First-principles data

crystal  symmetry  case  functional  result  expt.
Cu2TiZn3  P-3m1, No. 164  -  r²SCAN  energy of formation -0.1 eV per atom  -
CrS2Ti  P6_3/mmc, No. 194  -  r²SCAN  largest atomic moment 3.30 μB; magnetisation 0.00 T; size of the spin polarisation at Fermi level 0.0 %; lead of parallel spins over the best other order -36.9 meV per magnetic atom  -
AsCsHfMnS2  Cmcm, No. 63  -  r²SCAN  largest atomic moment 3.71 μB; magnetisation 0.00 T; lead of parallel spins over the best other order -178 meV per magnetic atom  -
NiTaZr  Pnma, No. 62  -  r²SCAN  volume 17 Å³ per atom  -
TlInCl2  P21/m  -  r²SCAN  electronic permittivity by r2SCAN 5.41  -
BiCuOS  P4/nmm  -  r2SCAN+rVV10  energy of formation -0.8 eV per atom  -
BaSrO2  P-6m2  -  r²SCAN  net moment 0.0 μB per atom  -
Tl3Ag5Se4  Pm  -  GGA-PBE  volume 26 Å³ per atom  -
dawsonite-type NaGa(CO3)(OH)2  -  -  HSE06  theoretical least direct gap 6.57 eV  -
CaSnSr  Pnma, No. 62  -  HSE06  theoretical least direct gap 0.67 eV  -
gamma-sodium ferrite  -  transition: Néel  r2SCAN+U fit to orders, Monte Carlo  Néel temperature by the fit to orders 713 K  NaFeO2 (β, orthorhombic, Pna21): Néel temperature = 723 K
B6Co5Mg3Ni4  P2, No. 3  -  r²SCAN  largest atomic moment 1.48 μB; magnetisation 0.00 T; size of the spin polarisation at Fermi level 0.0 %; lead of parallel spins over the best other order -8 meV per magnetic atom  -
DyF6Rb3  Fm-3m, No. 225  -  r²SCAN  volume 22 Å³ per atom  -
osmium diselenide  Pa-3, No. 205  -  r²SCAN  shear modulus 118 GPa; Young's modulus 289 GPa  -
CsCaYCl6  P-31c  -  GGA-PBE  density 2.33 g/cm³; energy above competing phases -15 meV/atom; cohesive energy 4.08 eV/atom  -
ordered Mg0.75Zn0.25S  P-43m, No. 215  -  HSE06  theoretical least direct gap 4.10 eV  -
LaN4SrTc  P2_1/c, No. 14  -  r2SCAN+rVV10  volume 16 Å³ per atom  -
Li9Nd3Cu4  P4/mmm  -  r²SCAN  energy of formation 0.0 eV per atom  -
Ag2KPS4  I-42m, No. 121  -  r2SCAN+rVV10  density 3.89 g/cm³; cohesive energy 3.48 eV/atom  -
KNbI3Br3  R3m  -  HSE06  theoretical band gap 1.3 eV  -
Ni2Te  P-3m1, No. 164  -  r2SCAN+rVV10  energy of formation -0.1 eV per atom  -
HgRb2SnTe4  I-42m, No. 121  -  HSEsol  volume 36 Å³ per atom  volume = 35.31 Å³/atom (100 K, diffraction)
BaPt5Sb3  Cmcm, No. 63  -  r²SCAN  net moment 0.0 μB per atom  -
titanium tribromide  P-1, No. 2  -  GGA-PBE  net moment 0.2 μB per atom  -